Simulation summary

PBEsol gives YP5 in P2_1/m (+1% uniaxial strain along [100]) a volume per atom of 19.7 A^3/atom.
HSE06 gives TiNiCu2 in F-43m (remark: without LO-TO splitting) a highest-frequency Γ mode without LO–TO splitting of 259 cm-1.
PET-OMat-S (machine-learned potential) gives In2Ga2PSb3 in P3m1 a volume per atom of 31.0 A^3/atom.
Measurements on unstrained InGaS3 (P61) find a band gap of 2.73 eV (imaging spectroscopic ellipsometry). WC gives InGaS3 in P6_1 (-4.5% uniaxial strain along [0001]) a calculated band gap of 2.09 eV.
SevenNet-0 (machine-learned potential) gives PtNiAl2 in I-4m2 (remark: without LO-TO splitting) a highest-frequency Γ mode without LO–TO splitting of 305 cm-1.
r²SCAN+D4 gives Mg2ZnAl in P63/mmc (remark: doubtful: it includes the strain energy of another functional's geometry) a formation energy from the elements of 0.05 eV/atom.
PBEsol predicts that BaCd3O4 in Cmmm has a mean density of states in a window of roughly ±0.2 eV centred on E_F of 0.137 states/eV per atom.
GFN1-xTB (tight binding) gives Pb3SnSe2Te2 in P4/mmm (+1.5% uniaxial strain along [110]) a strain energy of 5.679 meV/atom and a uniaxial stress (tension positive) of 4.348 GPa.
LDA predicts that Na4SrTe2F2 in P4/mmm (at 2 GPa) (remark: doubtful: the gap is so narrow that the bands may be crossed or inverted) has a calculated lowest direct band-gap energy E_dir of 0.287 eV.
SevenNet-l3i5 (machine-learned potential) gives SnPtO4 in Cmmm (+0.75% biaxial strain in the (100) plane) a strain energy of 2.031 meV/atom and a direction-averaged in-plane stress σ_ip (positive for tension) of 3.533 GPa.
PBEsol predicts that Zr3CP in Cmcm has a bulk modulus of 171 GPa.
PBEsol predicts that SrYAgSe3 in Cmcm has a volume per atom of 24.7 A^3/atom.
PBEsol gives SiCl4 in I-43m (on the lattice of SiBr4) a calculated lowest direct band-gap energy E_dir of 6.019 eV.
r²SCAN0 gives Sc2YAlN4 in P4mm a calculated band gap of 2.00 eV.
r²SCAN gives HfNbCSb in P-3m1 a volume per atom of 16.6 A^3/atom.
MS0 predicts that AlGaNAs in Pmm2 (Pmm2 order with 22% unlike pairs) has a formation energy from the elements of -0.39 eV/atom.
HSE06 gives La3Rh2ZnGa2 in Ima2 a mean density of states in a window of roughly ±0.4 eV centred on E_F of 0.596 states/eV per atom.
In the lab, AgNCO (P21/m) shows a formation enthalpy of -88.3 kJ/mol (298.15 K). RPA@r²SCAN predicts that AgNCO in P2_1/m has a formation energy from the elements of -0.21 eV/atom.
PBEsol gives MnC4N6 in P4_2/mnm (remark: not the ground state) a bulk modulus of 31 GPa.
HSE12s gives Pu3Pb in P4mm a net magnetic moment μ of 0.00 μ_B/atom.
MVS predicts that Cu4AgAl5 in P4/mmm (+2.4% uniaxial strain along [110]) has a calculated band gap of 0.00 eV.
r²SCAN+rVV10 predicts that Ni4AgSe8 in F-43m (+0.8% uniaxial strain along [111]) has a volume per atom of 19.9 A^3/atom.
r²SCAN predicts that Zr5In in Cmmm has a formation energy from the elements of -0.18 eV/atom.
r²SCAN predicts that ZnIn4P4Se in R3m has a hole effective mass m_h* harmonically averaged over directions of 0.214 m0.